HSE06 gives GeSi7 (space group R-3m) an average DOS within approximately ±0.2 eV of the Fermi level of 0.364 states/eV per atom.
SevenNet-0 (machine-learned potential) predicts that rhombohedral CoCr2SnO6 (space group R3) has a Voigt–Reuss–Hill shear modulus of 58.45 GPa, a VRH Young's modulus of 157.5 GPa, a c11 of 265.2 GPa, a c12 of 152.5 GPa, a c13 of 127.5 GPa and a c33 of 220.2 GPa.
HSE06 predicts that monoclinic Cu2SO3 (space group P21/c) (+1.6% biaxial strain parallel to (010)) has a calculated bandgap energy of 3.50 eV.
r²SCANh gives monoclinic Y2ZnSnO6 (space group C2/m) (cell parameters taken from Y2ZnPtO6) a calculated E_g (direct) of 4.523 eV.
PBEsol predicts that tetragonal WNi8 (space group I4/mmm) (remark: without LO-TO splitting) has a maximum zone-center phonon frequency (no LO-TO splitting) of 299 cm-1.
GFN1-xTB (tight binding) gives hexagonal InN (space group P63/mmc) a volume per atom of 15.2 Å³ per atom. As measured, InN (P63mc) has a volume of 15.39 Å³/atom (diffraction).
rVV10 predicts that monoclinic C8H19AlCl2N2 (space group P21) has an effective mass of electrons of 1.10 m_0.
HSE06 predicts that rhombohedral Ti2Te3 (space group R-3) has an average DOS within approximately ±0.2 eV of the Fermi level of 0.406 states/eV per atom.
HSE06 predicts that trigonal Mn6CAs2 (space group P-31m) (pressure: 10 GPa) has a total magnetic moment per atom of 2.50 Bohr magnetons per atom.
PET-OMat-S (machine-learned potential) gives orthorhombic NbSnO4 (space group Cmmm) a volume per atom of 12.6 Å³ per atom.
mBEEF predicts that monoclinic Ba4PtSeI2 (space group P2/m) (remark: doubtful: it includes the strain energy of another functional's geometry) has a formation energy per atom of -1.66 eV atom⁻¹.
HSE06+D3(BJ) predicts that monoclinic TiSn2S2Te2Se2 (space group C2/m) (-1% biaxial strain parallel to (100)) has a calculated bandgap energy of 0.00 eV.
r2SCAN predicts that Ti2Co3NiSiGe3 (space group P1) (+2% uniaxial strain along [100]) has a volume per atom of 13.6 Å³ per atom.
HSE06+D3 gives ScSiSe3 (space group R-3) a calculated E_g (direct) of 2.204 eV.
PBEsol predicts that rhombohedral In4NPSb2 (space group R3m) (-3% biaxial strain parallel to (0001)) has an average DOS within approximately ±0.2 eV of the Fermi level of 0.231 states/eV per atom, a strain-induced change in total energy of 14.44 meV atom⁻¹ and a mean in-plane stress (negative in compression) of -2.773 GPa.
HSE06 predicts that monoclinic LiLa2RuO6 (space group P21/c) has a calculated bandgap energy of 2.27 eV.